(1 1 0)-oriented BaSnS₂ surface (P2₁/c) by r²SCAN → specific surface energy 0.33 J m-2
Y₁₆Al₁₅SiO₄₈ (P1̄) by r²SCAN0 → mass density 5.47 g/cm³, energy relative to competing phases 54 meV atom⁻¹
Ge, spin polarisation off by r²SCAN → mass density 5.28 g/cm³, cohesive energy per atom 3.88 eV atom⁻¹; vs lab value: Ge (Fd-3m): cohesive energy = 3.9 eV per atom (sublimation energy); Ge (diamond, Fd-3m): density = 5.35 g/cm³ (293 K)
Hf₃ZrC₂ (R3̄m) by r²SCAN → magnetic moment 0.00 μB/atom
BiCuTe₂ (P3m1) by r²SCAN+rVV10 → mass density 7.53 g/cm³, energy relative to competing phases 42 meV atom⁻¹, cohesive energy per atom 3.07 eV atom⁻¹
orthorhombic GeS, N-for-S substitution by the study of a defect (r²SCAN+rVV10, against HSE06's band edges) → ΔEf of the defect at midgap under optimal growth conditions for its formation 1.75 eV
(112̄0)-oriented HoSbTe₃ surface (R3m) by the study of adsorption in HSE06+D4 (starting from r²SCAN+rVV10's structures) → energy of adsorption of CO from the D4-corrected HSE06 hybrid functional -0.73 eV
Cu₂GaSe₃ (Cc) by r²SCAN+rVV10 → formation enthalpy -0.45 eV atom⁻¹
AgMo₇Se₁₆ (Cm) by r²SCAN+rVV10 → formation enthalpy -0.53 eV atom⁻¹
AgCd2InS4 (Cm) by a fit to the RPA's screening (on r²SCAN's bands) → range-separation parameter of the model dielectric function 1.22 Å⁻¹
(0 4 1)-oriented MAB phase Mn₂AlB₂ surface by r²SCAN → work function Φ 4.63 eV
Rb₂In₄O₇ (P3̄1m) by r²SCAN → modulus of rigidity 42 GPa, E 111 GPa
ZrRhCu (Pnma), (101) surface by r²SCAN → specific surface energy 1.84 J m-2
perovskite PbRuO₃ (Pnma) by r²SCAN → average volume per atom 12.4 Å^3/atom
CrN₂ (P6₃/mmc), interstitial H by r²SCAN → interstitial hydrogen binding energy -2.33 eV, effective volume of one added hydrogen atom 4.5 Å3, change in total magnetic moment of the cell on adding one H atom 1 μB
Hf₂SnC MAX phase (P6₃/mmc), pH: 7 by a Pourbaix diagram (r²SCAN, with tabulated energies of ions and oxides) → ΔG_pbx (pH 7, 1.23 V) 7.24 eV atom⁻¹, fraction of non-O, non-H atoms dissolved or released as gas at pH 7 and 1.23 V 25 %, volume of oxygen-bearing solid decomposition products relative to the original volume at 1.23 V and pH 7 1.5
Zr₇Ti(P₂O₇)₈ (P1̄) by PBE0 → magnetic moment 0.00 μB/atom
K₂PtAs₂ (Cmcm) by r²SCANh → formation enthalpy -0.65 eV atom⁻¹
MAX-phase Zr₂InN, interstitial He by r²SCAN → interstitial helium binding energy -2.75 eV, effective volume of one added helium atom 5.1 Å3, change in total magnetic moment of the cell on adding one He atom 0.00 μB
Pt₂Sn₃ (P6₃/mmc) by r²SCAN+rVV10 → magnetic moment 0.00 μB/atom
Mg₃Te₂Se (Cc) by r²SCAN+rVV10 → mass density 3.67 g/cm³, energy relative to competing phases 18 meV atom⁻¹, cohesive energy per atom 3.35 eV atom⁻¹
Sc₂Hf₃N₅ (C2/m) by r²SCAN → mass density 10.07 g/cm³, energy relative to competing phases -1 meV atom⁻¹, cohesive energy per atom 7.18 eV atom⁻¹, DOS at EF 0.23 per eV per atom
(0 0 1)-oriented HfMoN surface (P4/nmm) by r²SCAN → E_ads of H₂O (r2SCAN) -0.70 eV, E_ads of NH₃ (r2SCAN) -0.83 eV, r²SCAN relative adsorption energy ΔΔE_ads(H₂O − NH₃) 0.134 eV
perovskite NdCrO₃ by r²SCAN+U+rVV10, without spin-orbit coupling, at 300 K → electron DOS mass 2.99 mₑ, density of states effective mass of holes mdh 7.24 mₑ